Computed values

r2SCAN run on Li2ZnSnS4 in P-42c finished: density = 3.198 g cm⁻³, mean nearest-neighbour distance = 2.373 Å, cell parameter a = 5.614 Å, lattice parameter c = 10.75 Å, ⟨d⟩ from the Li site to its 4 NNs = 2.416 Å [lab value: Li2ZnSnS4 (phase not stated): density = 3.173 g/cm³ (calculated from X-ray cell)]
PBEsol run on V3Fe4 in I4/mmm, under biaxial strain of +1% in the (001) plane (remark: doubtful) finished: mean density of states in a window of roughly ±0.2 eV centred on EF = 0.594 states/eV per atom, spin polarization near the Fermi level = 1.84 %, largest on-site spin moment = 2.056 μB, ΔE vs. the undeformed cell = 2.527 meV per atom, avg. in-plane stress (+ = tension) = 3.501 GPa
PBEsol run on Sr2SiGeH12 in R-3m finished: CBM effective mass = 0.29 m_e
PBEsol run on FeCo7 in Fm-3m, under biaxial strain of +1% in the (001) plane finished: mean density of states in a window of roughly ±0.2 eV centred on EF = 1.064 states/eV per atom, spin polarization near the Fermi level = -68.34 %, largest on-site spin moment = 2.491 μB, magnetocrystalline anisotropy energy (MAE, easy axis positive) = 0.005 meV per atom, K_MCA (> 0 for an easy axis) = 0.073 MJ/m³, atomic orbital magnetic moment (most magnetic element) = 0.051 μB
PET-OMat-S (machine-learned potential) run on CoPtMn2 in I-4m2 finished: minimum optical phonon frequency ω_min at the Γ point (imaginary modes negative) = 138.7 cm^-1
LDA run on Mo2VSi2 in P4/mbm, under biaxial strain of +2.4% in the (001) plane, other dimensions fixed finished: mean density of states in a window of roughly ±0.2 eV centred on EF = 0.904 states/eV per atom
PET-OMat-S (machine-learned potential) run on Cr4MgGa in P4/nmm, lattice parameters set to Cr4AlGa values finished: incompressibility = 173 GPa
HSE06 run on Ca7Bi3O2 in I4/mmm finished: atomic volume = 25.5 Å^3/atom
PBEsol run on ZnAl2O4 spinel in Fd-3m, under uniaxial strain of -0.5% in the [110] direction finished: CBM effective mass = 0.35 m_e
vdW-DF-cx run on Cd4SSeTe2 in Cmmm finished: mean density of states in a window of roughly ±0.2 eV centred on EF = 0.342 states/eV per atom
LDA run on Li2InNiF8 in Cmmm finished: total magnetic moment per atom = 0.08 μ_B/atom
PBEsol+DMFT run on Ti2MnPt2CoAl2 in P-4m2 finished: largest paramagnetic-state d-shell local moment at long times = 0.756 μB, largest instantaneous d-shell moment m_inst = 1.809 μB, quasiparticle mass enhancement = 1.841
HSE06+D3 run on Hf3S5Se in Cm, [010]–[100] shear strain: +0.75% finished: calculated bandgap = 1.68 eV [lab value: unstrained Hf3S5Se (alloy, P-3m1): band gap = 1.73 eV (300 K, optical absorption edge)]
PBEsol run on Sc2PtAl4Sn2 in I4/mmm finished: E_form = -0.63 eV/atom
PBEsol run on IrCuZnGa in I-4m2, under biaxial strain of -1.2% in the (001) plane finished: atomic volume = 13.1 Å^3/atom
r2SCAN run on cubic Hf3N4, under uniaxial strain of +1.2% in the [111] direction finished: atomic volume = 10.8 Å^3/atom [lab value: unstrained Hf3N4 (I-43d): volume = 10.75 Å³/atom (diffraction)]